[r2SCAN+rVV10] FeP₃N₆ [Ibam, orthorhombic]: site magnetic moment (max.) = 2.61 Bohr magnetons, μ_0M_s = 0.00 T, energy of the lowest non-ferromagnetic order relative to the ferromagnetic state = -6 meV per magnetic atom
[r²SCAN] Cr₂GaGe [P4/mmm, tetragonal]: site magnetic moment (max.) = 3.47 Bohr magnetons, μ_0M_s = 0.00 T, unsigned degree of spin polarisation at EF = 0.00 %
[r2SCAN+U] HgNiO₂ [R3̄m, rhombohedral]: site magnetic moment (max.) = 1.69 Bohr magnetons, μ_0M_s = 0.00 T, energy of the lowest non-ferromagnetic order relative to the ferromagnetic state = -14 meV per magnetic atom
[r²SCAN] MnIr₄Ga [P6̄m2, hexagonal]: site magnetic moment (max.) = 3.48 Bohr magnetons, μ_0M_s = 0.00 T, unsigned degree of spin polarisation at EF = 0.00 %, energy of the lowest non-ferromagnetic order relative to the ferromagnetic state = -191 meV per magnetic atom
[PBEsol] Th₄CoPd₁₄In [C2/m, monoclinic] (remark: the magnetic order is undecided): site magnetic moment (max.) = 0.49 Bohr magnetons, μ_0M_s = 0.00 T, unsigned degree of spin polarisation at EF = 0.00 %, energy of the lowest non-ferromagnetic order relative to the ferromagnetic state = -1 meV per magnetic atom
[r2SCAN+U] cubic FeF₃ [Pm3̄m, cubic]: site magnetic moment (max.) = 4.08 Bohr magnetons, μ_0M_s = 0.00 T, energy of the lowest non-ferromagnetic order relative to the ferromagnetic state = -175.4 meV per magnetic atom [observed: FeF3 (Fd-3m): ordered moment = 3.32 μB (for Fe, by neutron scattering); FeF3 (R-3c): saturation magnetisation = 0.004 T (300 K)]
[r2SCAN+rVV10] AuAl₂TiS₅ [Pc, monoclinic]: site magnetic moment (max.) = 0.41 Bohr magnetons, μ_0M_s = 0.00 T, unsigned degree of spin polarisation at EF = 45 %
[r2SCAN+U] Li₂CoO₂ [I4₁/acd, tetragonal]: site magnetic moment (max.) = 2.41 Bohr magnetons, μ_0M_s = 0.00 T, energy of the lowest non-ferromagnetic order relative to the ferromagnetic state = -69 meV per magnetic atom
[r²SCAN] WNiCu₂ [P3̄, trigonal] (remark: the magnetic order is undecided): site magnetic moment (max.) = 0.79 Bohr magnetons, μ_0M_s = 0.00 T, unsigned degree of spin polarisation at EF = 0.00 %, energy of the lowest non-ferromagnetic order relative to the ferromagnetic state = 0.0 meV per magnetic atom
[r2SCAN+U] BiCrO₃ [Ima2, orthorhombic]: site magnetic moment (max.) = 2.40 Bohr magnetons, μ_0M_s = 0.00 T, energy of the lowest non-ferromagnetic order relative to the ferromagnetic state = -27 meV per magnetic atom [observed: BiCrO3 (C2/c): saturation moment per atom = 0.01 μB (in a saturating field, approximate weak net moment of antiferromagnet, below 120 K); BiCrO3 (monoclinic distorted perovskite, C2/c): ordered moment = 2.55 μB (powder, for Cr, neutron diffraction)]
[r2SCAN+rVV10] MgCoTe3 [P21] (remark: the magnetic order is undecided): site magnetic moment (max.) = 1.28 Bohr magnetons, μ_0M_s = 0.09 T, unsigned degree of spin polarisation at EF = 100 %, energy of the lowest non-ferromagnetic order relative to the ferromagnetic state = 0.0 meV per magnetic atom
[r²SCAN] Hf₂Nb₂Fe₄Ge₃Si₄ [Cmm2, orthorhombic]: site magnetic moment (max.) = 2.70 Bohr magnetons, μ_0M_s = 0.00 T, unsigned degree of spin polarisation at EF = 0.00 %, energy of the lowest non-ferromagnetic order relative to the ferromagnetic state = -4 meV per magnetic atom
[r2SCAN+rVV10] Ag₂CuO(SeO₃) [P1̄, triclinic]: site magnetic moment (max.) = 0.58 Bohr magnetons, μ_0M_s = 0.00 T, energy of the lowest non-ferromagnetic order relative to the ferromagnetic state = -36 meV per magnetic atom
[r2SCAN+rVV10] Cs₂OsBr₆ [I4/mmm, tetragonal]: site magnetic moment (max.) = 1.27 Bohr magnetons, μ_0M_s = 0.00 T, energy of the lowest non-ferromagnetic order relative to the ferromagnetic state = -14 meV per magnetic atom
[r²SCAN] Mn₄Ir₂AlB₂ [Cmmm, orthorhombic]: site magnetic moment (max.) = 3.52 Bohr magnetons, μ_0M_s = 0.00 T, unsigned degree of spin polarisation at EF = 0.00 %, energy of the lowest non-ferromagnetic order relative to the ferromagnetic state = -39 meV per magnetic atom
[r²SCAN] Tb₆CrBiTe [P6̄, hexagonal] (remark: 4f moments left out): site magnetic moment (max.) = 3.51 Bohr magnetons, μ_0M_s = 0.05 T, unsigned degree of spin polarisation at EF = 1 %, energy of the lowest non-ferromagnetic order relative to the ferromagnetic state = 94.9 meV per magnetic atom
[r2SCANh] YMn₃O₅ [P6₃/mmc, hexagonal]: site magnetic moment (max.) = 4.01 Bohr magnetons, μ_0M_s = 0.00 T, energy of the lowest non-ferromagnetic order relative to the ferromagnetic state = -62 meV per magnetic atom
[r²SCAN] NdHfAl2 [P-3m1] (remark: 4f moments left out; the magnetic order is undecided): site magnetic moment (max.) = 0.20 Bohr magnetons, μ_0M_s = 0.05 T, unsigned degree of spin polarisation at EF = 26 %, energy of the lowest non-ferromagnetic order relative to the ferromagnetic state = 1 meV per magnetic atom
[r²SCAN] Mn₃Ir₉B₄ [P6̄m2, hexagonal]: site magnetic moment (max.) = 3.98 Bohr magnetons, μ_0M_s = 0.00 T, unsigned degree of spin polarisation at EF = 0.00 %, energy of the lowest non-ferromagnetic order relative to the ferromagnetic state = -128.2 meV per magnetic atom
[r²SCAN] CoNiSi [Pnma, orthorhombic] (remark: the magnetic order is undecided): site magnetic moment (max.) = 1.20 Bohr magnetons, μ_0M_s = 0.00 T, unsigned degree of spin polarisation at EF = 0.00 %, energy of the lowest non-ferromagnetic order relative to the ferromagnetic state = -2 meV per magnetic atom
[r²SCAN] HoMnB₄ [Pbam, orthorhombic] (remark: 4f moments left out): site magnetic moment (max.) = 2.01 Bohr magnetons, μ_0M_s = 0.00 T, unsigned degree of spin polarisation at EF = 0.00 %, energy of the lowest non-ferromagnetic order relative to the ferromagnetic state = -17 meV per magnetic atom
[r2SCAN+rVV10] Ni₂Sc₂Te₅ [C2/m, monoclinic] (remark: the magnetic order is undecided): site magnetic moment (max.) = 0.39 Bohr magnetons, μ_0M_s = 0.01 T, unsigned degree of spin polarisation at EF = 1 %, energy of the lowest non-ferromagnetic order relative to the ferromagnetic state = -1 meV per magnetic atom
[r2SCAN+rVV10] Cr₂SiBi [P1̄, triclinic] (remark: the magnetic order is undecided): site magnetic moment (max.) = 3.15 Bohr magnetons, μ_0M_s = 0.00 T, unsigned degree of spin polarisation at EF = 0.00 %, energy of the lowest non-ferromagnetic order relative to the ferromagnetic state = -190 meV per magnetic atom
[r2SCAN+U] MgNiZrO4 [P4/nmm]: site magnetic moment (max.) = 1.66 Bohr magnetons, μ_0M_s = 0.00 T, energy of the lowest non-ferromagnetic order relative to the ferromagnetic state = -88 meV per magnetic atom
[r²SCAN] Pt₂O₃ [Ama2, orthorhombic] (remark: the magnetic order is undecided): site magnetic moment (max.) = 0.37 Bohr magnetons, μ_0M_s = 0.20 T, unsigned degree of spin polarisation at EF = 58 %, energy of the lowest non-ferromagnetic order relative to the ferromagnetic state = 0.1 meV per magnetic atom
[PBEsol] Mg₂V₃Mo₆N₁₂ [P3̄1m, trigonal]: site magnetic moment (max.) = 1.00 Bohr magnetons, μ_0M_s = 0.00 T, unsigned degree of spin polarisation at EF = 0.00 %
[r2SCAN+rVV10] RuSiO₅ [P1, triclinic]: site magnetic moment (max.) = 0.24 Bohr magnetons, μ_0M_s = 0.02 T, unsigned degree of spin polarisation at EF = 17 %
[r²SCAN] CaMn2GeN4 [P1]: site magnetic moment (max.) = 3.55 Bohr magnetons, μ_0M_s = 0.00 T, unsigned degree of spin polarisation at EF = 0.00 %, energy of the lowest non-ferromagnetic order relative to the ferromagnetic state = -113 meV per magnetic atom
[r2SCAN+U] Cr₂O(PO₄) [C2/c, monoclinic]: site magnetic moment (max.) = 3.05 Bohr magnetons, μ_0M_s = 0.00 T, energy of the lowest non-ferromagnetic order relative to the ferromagnetic state = -96 meV per magnetic atom
[r²SCAN] Ga2IrO5 [P2/m]: site magnetic moment (max.) = 0.47 Bohr magnetons, μ_0M_s = 0.04 T, unsigned degree of spin polarisation at EF = 15 %
[PBEsol] Ti5Co2AuC5 [Pmma] (remark: the magnetic order is undecided): site magnetic moment (max.) = 1.22 Bohr magnetons, μ_0M_s = 0.23 T, unsigned degree of spin polarisation at EF = 42 %, energy of the lowest non-ferromagnetic order relative to the ferromagnetic state = 3 meV per magnetic atom
[HSE06] rock-salt NiO: site magnetic moment (max.) = 1.68 Bohr magnetons, μ_0M_s = 0.00 T, energy of the lowest non-ferromagnetic order relative to the ferromagnetic state = -107 meV per magnetic atom [observed: ordered moment = 2 μB (for Ni, bulk)]